Simulation summary

Within PBEsol, Pb₂Si₃ [C2/m] is found to have a formation energy of 0.32 eV per atom. Within PET-OMAD-S (machine-learned potential), Sn₂Ge₃SiN₈ [Cm] (under uniaxial strain of +1.2% in the [001] direction) is found to have an energy relative to the unstrained cell of 1.659 meV/atom and a uniaxial stress, positive in tension of 4.001 GPa. Y₃Ni₄Ge₄ [Immm] was studied in PBE, where its lattice constant a equals 4.088 Å, its lattice constant b equals 6.725 Å and its lattice constant c equals 13.52 Å. ordered Mg₀.₅Zn₀.₅Cl₂ [Cmmm] was studied in RPBE, where its formation energy equals -1.48 eV per atom. Within LDA, IrCo [R3̄m] (under uniaxial strain of +1.2% in the [112̄0] direction) is found to have a volume of 12.2 Å³ per atom. Within PET-OMAD-S (machine-learned potential), TiTaSiGe [Pmmm] (remark: without LO-TO splitting) is found to have a highest zone-center phonon frequency of 372 cm⁻¹. Within PBE, Zn₂HgSTe₂ [P3m1] is found to have an elastic constant C44 of 15.81 GPa, a Poisson's ratio (Hill average) of 0.329, a longitudinal speed of sound in a polycrystal of 3.330 km/s, a transverse speed of sound in a polycrystal of 1.681 km/s and an elastic Debye temperature of 182.8 K. FePI [Pmn2₁] was studied in r²SCAN, where its bulk modulus equals 88 GPa. Within PBEsol, rock-salt TaC is found to have an elastic Debye temperature of 584.5 K. Measurements on it find a Debye temperature of 616 K (calorimetric, per gram-atom basis, average or preferred value, low-temperature heat capacity). Within PBE, a freestanding sheet of VNBr is found to have a mean distance to the nearest neighbour of 2.173 Å, a height between the outermost atoms of 2.458 Å, a lattice constant a of 3.203 Å and a mean distance from the V site to its 3 nearest neighbours of 1.924 Å. Within MACE-MPA-0 (machine-learned potential), Pb3Ti2SnO9 [Cm] is found to have a formation energy of -2.17 eV per atom. Within GW (G0W0@PBE), LuTaO₄ [P4̄m2] (remark: doubtful) is found to have a computed smallest direct gap of 2.871 eV. Within r²SCAN, RuPt [P4/mmm] (+1.6% biaxial strain in the (001) plane, other dimensions held) is found to have a lowest optical phonon at the zone centre (negative if imaginary) of 147.2 cm⁻¹. CdTe [P6₄22] was studied in optB88-vdW (remark: doubtful: the cell's symmetry or starting geometry may have kept it from a lower structure), where its volume equals 32.9 Å³ per atom. Experiment gives CdTe (F-43m) a volume of 34.01 Å³/atom (diffraction). Fe₂CoNi [Cm] (under 5 GPa pressure) was studied in PBE, where its density of states within about 0.2 eV of the Fermi level equals 0.900 states/eV per atom, its mean Fermi velocity equals 2.637 10⁵ m/s, its spin polarisation near the Fermi level equals -58.53 % and its largest spin moment on one atom equals 2.549 μB. Within SevenNet-l3i5 (machine-learned potential), BaCu₃Ru₄O₁₂ [Im3̄] is found to have a volume of 10.8 Å³ per atom.